crystal & space group & case & functional & V/N [A^3/atom] & experiment \\
\hline
hafnon (hafnium silicate) & - & - & GGA-PBEsol & 10.7 & volume = 10.73 Å³/atom (diffraction) \\
HgZnS2 & P3m1 & -1.6% uniaxial strain along [0001] & GGA-PBE & 23.3 & - \\
Cd6SSe3Te2 & C2/m & - & r²SCAN & 24.5 & - \\
SnGe$_2$S$_2$O$_4$ & P1 & - & PBE+U & 18.3 & - \\
manganese sulfide (MnS) & P6$_3$/mmc & at p = 7.5 GPa & PET-OMat-S (machine-learned potential) & 13.5 & MnS (F-43m) at ambient pressure: volume = 21.95 Å³/atom (diffraction) \\
MnZnO2 & Pmc21 & -3% biaxial strain in the (001) plane & optB88-vdW & 12.5 & - \\
rhombohedral bismuth ferrite & - & at p = 6 GPa & GGA-PBE & 12.2 & BiFeO3 (R3c) at ambient pressure: volume = 12.48 Å³/atom (diffraction) \\
NbMoN$_2$ & P6$_3$/mmc & (0001) plane strained biaxially by -1.5% & PET-OMAD-S (machine-learned potential) & 10.0 & - \\
IrAu$_3$N & Pm$\bar{3}$m & - & GGA-PBEsol & 14.9 & - \\
Zr$_2$Se$_3$S & Cm & (100) plane strained biaxially by +1% & PET-OMat-S+D3(BJ) (machine-learned potential) & 24.2 & - \\
SrTiO3 & P4mm & at 6 GPa & rigid-ion Morse (force field) & 11.7 & SrTiO3 (Pm-3m) at ambient pressure: volume = 11.85 Å³/atom (diffraction) \\
Th$_2$N$_2$BrCl & P2$_1$/m & (001) plane strained biaxially by -1.5% & r2SCAN+rVV10 & 19.7 & - \\
ScNbSi$_2$ & Pmc2$_1$ & - & GGA-PBE & 16.4 & - \\
Zr$_2$HfO$_6$ & P$\bar{3}$m1 & at p = 10 GPa & MACE-MPA-0 (machine-learned potential) & 10.8 & - \\
CdZnSSe & Pmm2 & +0.8% biaxial strain in the (001) plane & Stillinger-Weber (force field) & 23.9 & - \\
barium hafnium niobium oxide (Ba₂HfNbO₆) & P4/mmm, no. 123 & at 8 GPa & GGA-PBEsol & 13.4 & - \\